DFT results

compound & space group & case & measured & functional & remark & result \\
\hline
Mg3TeSe2 & C2/c & - & - & r²SCAN & - & theoretical energy band gap 1.72 eV \\
InSiS$_{3}$ & P$\bar{3}$1m & - & - & r²SCAN & - & ε$_{∞}$ (r2SCAN) 6.25 \\
Y6VO12 & R-3 & - & - & r²SCAN & - & ΔE$_{f}$ -3.50 eV atom⁻¹ \\
Ti3N2 & Immm & (001) surface & - & r²SCAN & - & E$_{surf}$ 1.84 J/m² \\
YZr$_{4}$N$_{6}$ & Cmcm & (130) face & - & r²SCAN & - & E$_{surf}$ 1.56 J/m² \\
InGaSe$_{3}$ & P6$_{1}$ & (10$\bar{1}$1) face & - & r2SCAN+rVV10 & - & E$_{surf}$ 0.48 J/m² \\
FeAlTeO$_{6}$ & P$\bar{3}$1c & - & - & r2SCAN+U & - & largest atom-resolved magnetic moment 4.11 μ_B; saturation magnetic polarisation J$_{s}$ 0.00 T; energy by which FM order is favored over the best competing order -20 meV per magnetic atom \\
MnPdCr4S8 & F-43m & temperature: 300 & - & Boltzmann equation in r2SCAN & without scattering by electrons or spins; metallic, and in good metals electrons carry most of the heat; the lattice part leaves out scattering by electrons, so may be too high & average κ$_{L}$ (r2SCAN, 300 K) 3.34 W/m-K; smallest principal value of the lattice thermal conductivity tensor at 300 K from the Boltzmann transport equation with r²SCAN 3.34 W/m-K; lattice thermal conductivity anisotropy ratio κ$_{max}$/κ$_{min}$ at 300 K (BTE, r2SCAN) 1.00 \\
Rh$_{2}$ZnH$_{2}$ & I4/mmm & - & - & Meep, on r2SCAN & - & dense-line contrast of the mask 99.9 %; mask-induced best-focus difference between two pitches 10.2 nm \\
ordered Ga$_{0.5}$Al$_{0.5}$N & Pmc2$_{1}$ & - & - & r²SCAN & - & theoretical E$_{P}$ at the smallest direct gap 8.27 eV \\
La7Sn3N2 & Cmmm & - & - & GGA-PBEsol & - & average volume per atom 26.3 A^3/atom \\
CaIrSn2 & Cmcm & (010) surface & - & r²SCAN & - & workfunction 3.02 eV \\
LuZr$_{2}$N$_{3}$ & Immm & - & - & r²SCAN & - & theoretical energy band gap 0.00 eV \\
ordered Ge$_{0.125}$Si$_{0.875}$O$_{2}$ & P3$_{1}$21 & - & - & r²SCAN & - & average volume per atom 12.7 A^3/atom \\
Ca10(PO4)6Se & P-3 & - & - & r²SCAN & - & maximum M$_{2}$ (longitudinal acoustic mode) 0.46 10⁻¹⁵ s³/kg; maximum n⁷p²/(ρv) for Brillouin scattering 38.6 10⁻⁹ m² s/kg; mean refractive index change per unit pressure 3.12 10⁻³ per GPa; maximum stress-optic coefficient 1.87 per TPa \\
CoC6N6H3 & P-31m & - & - & r2SCAN+rVV10 & - & average volume per atom 12.2 A^3/atom \\
MnZr$_{2}$Se$_{4}$ & C2/m & - & - & r2SCAN, harmonic & - & lowest Γ-point optical phonon frequency (r2SCAN, negative if imaginary) 90 cm-1; highest Γ-point phonon frequency without LO-TO splitting (r2SCAN) 256 cm-1; lowest cell-doubling phonon frequency (r2SCAN, negative if imaginary) 13 cm-1; r2SCAN most negative phonon frequency (0 if no imaginary modes) 0 cm-1; highest r2SCAN phonon frequency 265 cm-1; average phonon frequency ⟨ω⟩ calculated with r2SCAN 149 cm-1 \\
ZrGe$_{2}$O$_{6}$ & P$\bar{3}$1m & - & - & r²SCAN & - & optical dielectric constant 4.28; frequency of the lowest Γ-point optical mode 181 cm-1; maximum phonon frequency ω$_{max}$ at Γ (with NAC) 773 cm-1; mean polar phonon frequency 264 cm-1 \\
HfTeO$_{5}$ & C2/c & - & - & r²SCAN & - & incompressibility 211 GPa \\
Hf$_{2}$NiGa$_{3}$ & Cm & (001) face, spin polarisation off & - & r²SCAN & - & E$_{surf}$ 1.73 J/m² \\
magnesium pyrovanadate (Mg$_{2}$V$_{2}$O$_{7}$) & C2/c & - & Mg2V2O7 (P-1): static permittivity = 10.5 (polycrystal, microwave dielectric measurement) & HSE & - & static dielectric constant ε$_{0}$ 7.1 \\
Zr$_{8}$C$_{4}$N & R$\bar{3}$m & - & - & r²SCAN & - & λ⟨ω²⟩ (r2SCAN, with any SOC correction) 387 meV²; logarithmic average phonon frequency ω$_{log}$ in r2SCAN, including any spin-orbit correction 31.4 meV \\
KAsO3 & P-1 & - & - & an optimally tuned hybrid (PBE-based) & - & tuned percentage of short-range HF exchange 31.6 %; position variance ⟨r²⟩ − ⟨r⟩² of the tuning Wannier function 1.75 Å² \\
AgCdAlTe$_{3}$ & Cm & - & - & HSE & - & average volume per atom 32.4 A^3/atom \\